CdZnGa<sub>4</sub>O<sub>8</sub> [C2/m], biaxial ε<sub>∥</sub> = -1%, (001) plane
functional: GFN1-xTB (tight binding)
volume: 11 Å³/atom

1T-SnSe2 [P-3m1]
functional: HSE06@PBE
theoretical band gap: 0.9 eV
observed: band gap 1.02 eV

ZrTa2C3 [P-3m1], +1.6% uniaxial strain along [0001]
functional: GGA-PBEsol
lowest optical phonon at the zone centre (negative if imaginary): 99.46 cm⁻¹

ordered Ge<sub>0.75</sub>Si<sub>0.25</sub> [P3m1], biaxial ε<sub>∥</sub> = +0.75%, (0001) plane
functional: Tersoff (force field)
energy relative to the unstrained cell: 1.464 meV/atom
mean in-plane stress, positive in tension: 1.408 GPa

ZrGeSiS<sub>6</sub> [P2]
functional: HSE06@PBE
theoretical band gap: 2.5 eV

NbAs [I41md]
functional: SevenNet-0 (machine-learned potential)
volume: 18 Å³/atom
observed: volume 17.39 Å³/atom (diffraction)

InP [R-3m]
functional: GFN1-xTB (tight binding)
bulk modulus: 50 GPa
observed: InP (zincblende, F-43m): bulk modulus 72.3 GPa

ordered Ge<sub>0.5</sub>Si<sub>0.5</sub>O<sub>2</sub> [Cc], biaxial ε<sub>∥</sub> = +0.8%, (001) plane
functional: PBE0@PBE
theoretical smallest direct gap: 6.794 eV

Al<sub>3</sub>B<sub>5</sub>As<sub>8</sub> [Cm], biaxial ε<sub>∥</sub> = +2%, (010) plane
functional: PET-MAD-S 1.6 (machine-learned potential)
volume: 18 Å³/atom

Cs<sub>2</sub>PbCdBr<sub>6</sub> [P4/mmm]
functional: GGA-PBE
remark: doubtful: it includes the strain energy of another functional's geometry
energy of formation: -1.5 eV/atom

NbVC [P3m1]
functional: r²SCAN
density of states within about 0.2 eV of the Fermi level: 0.396 states/eV per atom
mean Fermi velocity: 2.514 10⁵ m/s

M'-type YTaO<sub>4</sub>, -2.4% equibiaxial strain in (001), other strain components zero
functional: GGA-PBE
hole mass (harmonic mean over directions): 1.880 m_e
mean in-plane stress, positive in tension: -8.441 GPa

Gd2GaAlO6 [Cm]
functional: GGA-PBEsol
density: 6.361 g/cm³
mean distance to the nearest neighbour: 1.944 Å
lattice constant a: 12.76 Å
lattice constant b: 3.633 Å
lattice constant c: 5.721 Å
β of the conventional cell: 93.36 °

β′-AgZn
functional: AM05
density of states within about 0.2 eV of the Fermi level: 0.247 states/eV per atom
mean Fermi velocity: 14.55 10⁵ m/s

RuNi<sub>2</sub>Cu [R3m]
functional: GGA-PBEsol
Drude plasma energy (along c): 3.591 eV
resistivity times mean free path, ρλ (mean over directions): 6.576 10⁻¹⁶ Ω m²
resistivity times mean free path, ρλ (in the basal plane): 5.368 10⁻¹⁶ Ω m²
resistivity times mean free path, ρλ (along c): 11.96 10⁻¹⁶ Ω m²

MgZn<sub>2</sub>O<sub>3</sub> [P3m1], biaxial ε<sub>∥</sub> = +1.5%, (10-10) plane
functional: PET-OMat-S (machine-learned potential)
energy relative to the unstrained cell: 3.164 meV/atom
mean in-plane stress, positive in tension: 2.759 GPa

Fe [Fm-3m]
functional: GGA-PBE
remark: doubtful
density of states within about 0.2 eV of the Fermi level: 1.606 states/eV per atom
mean Fermi velocity: 3.768 10⁵ m/s
shear modulus (Hill average): 175.2 GPa
Young's modulus (Hill average): 435.8 GPa
elastic constant C11: 424.2 GPa
elastic constant C12: 213.3 GPa
observed: Fe (Im-3m): shear modulus 80.26 GPa (298 K), Young's modulus 210 GPa (99% Fe)

EuRh6GeSi3 [P-6m2]
functional: PBE+U
energy of formation: -0.8 eV/atom

8H-SiC, uniaxially strained by +0.8% along [1-100]
functional: PET-MAD-S 1.6+D3(BJ) (machine-learned potential)
energy relative to the unstrained cell: 0.933 meV/atom
uniaxial stress, positive in tension: 3.527 GPa

LaLuAl2O6 [R32]
functional: RPBE
theoretical smallest direct gap: 5.081 eV

La<sub>4</sub>O<sub>4</sub>SSe [P2/m], biaxial ε<sub>∥</sub> = +3.6%, (001) plane
functional: HSE
theoretical band gap: 3.5 eV

Al<sub>3</sub>As<sub>2</sub>Sb [I-4m2], uniaxially strained by +1.5% along [001]
functional: HSE06@PBE
theoretical band gap: 1.8 eV

GaSe [P63/mmc], +1% biaxial strain in the (11-20) plane
functional: DFT-LDA
theoretical band gap: 0.0 eV
observed: unstrained GaSe (P-6m2): band gap 2.1 eV (10 K, indirect gap)

ordered Na<sub>0.5</sub>Li<sub>0.5</sub>S [P6<sub>3</sub>/mmc]
functional: r²SCAN
energy of formation: -1.0 eV/atom

LaOH [Fddd]
functional: MACE-MPA-0 (machine-learned potential)
shear modulus (Hill average): 31.59 GPa
Young's modulus (Hill average): 83.90 GPa

Ge [P4<sub>3</sub>2<sub>1</sub>2], uniaxially strained by +1.2% along [110]
functional: GFN1-xTB (tight binding)
remark: without LO-TO splitting
top optical phonon: 212 cm-1
observed: unstrained Ge (diamond type, Fd-3m): highest zone-centre phonon 301 cm⁻¹ (Raman scattering)

cubic perovskite YAlO3 [Pm-3m], at 5 GPa
functional: PBE0@PBE
theoretical band gap: 5.4 eV

wurtzite AlSb
functional: GW (G0W0@PBE)
theoretical smallest direct gap: 1.703 eV
observed: AlSb (zincblende, F-43m): smallest direct gap 2.22 eV (298 K, electroreflectance)

CoAg<sub>2</sub>Cu [Ama2], uniaxially strained by -1% along [010]
functional: EAM (force field)
volume: 15 Å³/atom

CsCl-type ScCu
functional: MACE-MPA-0 (machine-learned potential)
shear modulus (Hill average): 42.26 GPa
Young's modulus (Hill average): 107.7 GPa
elastic constant C11: 130.6 GPa
elastic constant C12: 53.73 GPa
elastic constant C44: 45.02 GPa
Poisson's ratio (Hill average): 0.274

CuAu-ordered In<sub>0.5</sub>Ga<sub>0.5</sub>Sb
functional: r2SCAN+D4
theoretical band gap: 0.0 eV
observed: In0.5Ga0.5Sb (alloy, F-43m): band gap 0.43 eV

CuAu-type LiBi
functional: WC
theoretical band gap: 0.0 eV
observed: band gap 0 eV (a metal, no gap)